According to vdW-DF-cx, MoP2 (Pa-3) has a density of states within about 0.4 eV of the Fermi level of 0.973 states/eV per atom, a spin polarisation near the Fermi level of 24.03 %, a largest spin moment on one atom of 1.540 μB and an energy relative to the C2/m structure of 802.1 meV/atom.

At the LDA level, ordered MnAl1.5Ga1.5 (#21) shows a density of states within about 0.2 eV of the Fermi level of 0.504 states/eV per atom, a spin polarisation near the Fermi level of -3.80 % and a largest spin moment on one atom of 1.691 μB.

According to HSE06, AsBiRb2Sn2 (#156) has a calculated band gap of 0.26 eV.

At the PBEsol level, Br3In2Na (#12) (C2 order with 50% unlike pairs) (remark: doubtful: it relaxed to a cell whose proportions differ from the given one's by over 8%) shows a mean electronic relative permittivity of 5.342 and a long-wavelength refractive index (mean over directions) of 2.311.

According to HISS, O2Sc (#136) has a volume of 12.6 Å³ per atom.

As measured, F3HgK (Cmmm) has a volume of 17.15 Å³/atom (diffraction). According to SevenNet-l3i5 (machine-learned potential), F3HgK (#221) has a volume of 19.4 Å³ per atom.

According to DSH, scheelite-type LuVO4 (I41/a) (+3% uniaxial strain along [110]) has an onset of strong absorption (10 per μm) of 5.567 eV, a reflectance at 589 nm of 13.35 %, a refractive index at 589 nm of 2.151, an extinction coefficient at 589 nm of 0.000, a refractive index at 193 nm of 2.605 and an extinction coefficient at 193 nm of 1.183.

Measurements on C6H5ClN2 (P-1) find a volume of 12.61 Å³/atom (123 K, diffraction). At the rVV10 level, C6H5ClN2 (#2) shows a volume of 11.3 Å³ per atom.

According to r²SCAN, B4Mn (#58) has a longest distance from B to its first shell of neighbours of 2.143 Å.

At the v2-sregTM level, Ni7Rh (#225) (-0.8% biaxial strain in the (001) plane) shows a density of states within about 0.2 eV of the Fermi level of 1.326 states/eV per atom, a spin polarisation near the Fermi level of -67.99 % and a largest spin moment on one atom of 0.815 μB.

According to WC, GaNb8 (#139) has a density of states within about 0.2 eV of the Fermi level of 1.007 states/eV per atom.

In the lab, unstrained Bi2Se2Te (alloy, R-3m) shows a band gap of 0.25 eV (ARPES at 10-80 K). At the HSE06+D3 level, Bi2Se2Te (#160) (+3% biaxial strain in the (0001) plane) shows a calculated band gap of 0.58 eV.

At the PBEsol level, ordered YSc0.5Al0.5N2 (#47) shows a mean electron effective mass of 0.19 electron masses.

At the HSE06+D3 level, ClF3Sn (#63) (at 4 GPa) shows a density of 4.276 g/cm³, a mean distance to the nearest neighbour of 1.997 Å and a mean distance from the Sn site to its 3 nearest neighbours of 1.961 Å.

At the PBEsol level, InCuTiCl6 (P312) shows a volume of 25.1 Å³ per atom.

At the PET-MAD-S 1.6 (machine-learned potential) level, As4CdCuGe2 (#82) (-2.4% biaxial strain in the (001) plane) shows a volume of 22.7 Å³ per atom.

At the HSE06 level, BaGa2HgZn (#44) (remark: without LO-TO splitting) shows a highest zone-center phonon frequency of 173 cm⁻¹.

At the r2SCAN+rVV10 level, Pt2TaTe6 (#12) (on the lattice of Zr2TaTe6) shows a calculated band gap of 0.00 eV.

At the HSE06 level, Fe8MnPdPt2 (#38) (remark: not the ground state; doubtful: it includes the strain energy of another functional's geometry) shows a formation energy of -0.27 eV per atom.

At the r2SCAN+D3(BJ) level, CaSe (#166) shows a mean electron effective mass of 0.35 electron masses.

According to r2SCAN+SOC, N2PbZr (#166) has a formation energy of -0.69 eV per atom.

According to WC, TiCoNi2 (P4/mmm) (+2% biaxial strain in the (001) plane) has a volume of 11.4 Å³ per atom.

According to r²SCAN, O19Ta7Y (#188) (+0.5% biaxial strain in the (0001) plane) has a static dielectric constant of 40.1.

According to SevenNet-l3i5 (machine-learned potential), Cd5NiO6 (#157) has a lowest optical phonon at the zone centre (negative if imaginary) of 56.77 cm⁻¹.

According to PBEsol, Cu2O4PdPt (#10) (-3% uniaxial strain along [001], other dimensions held) (remark: doubtful) has an energy relative to the unstrained cell of 16.80 meV/atom.

At the BEEF-vdW level, CeCu2La3O8 (#38) (at 4 GPa) shows a net magnetic moment of 0.01 μB per atom.

According to r²SCAN, HgPb4Se2Te3 (#107) has a density of states within about 0.2 eV of the Fermi level of 0.358 states/eV per atom.

At the PBEsol level, Fe4Ga3Ge (#146) shows a density of 8.403 g/cm³, a mean distance to the nearest neighbour of 2.366 Å, a lattice constant a of 6.605 Å, a lattice constant c of 7.928 Å and a mean distance from the Fe site to its 13 nearest neighbours of 2.655 Å.

According to r²SCAN, Ag4Ga3Sr2Zn (#115) (on the lattice of Sr2MgAg4Ga3) has a density of states within about 0.2 eV of the Fermi level of 0.510 states/eV per atom.

According to SevenNet-0 (machine-learned potential), GdLaO3 (#13) has a formation energy of -3.46 eV per atom.

According to DD-PBE0, CaGeS2 (#227) has a calculated smallest direct gap of 2.657 eV and a median energy of the optical transitions of 5.052 eV.

According to HSE12s, Ca2Al2Te5 (P-3m1) has a calculated band gap of 1.07 eV.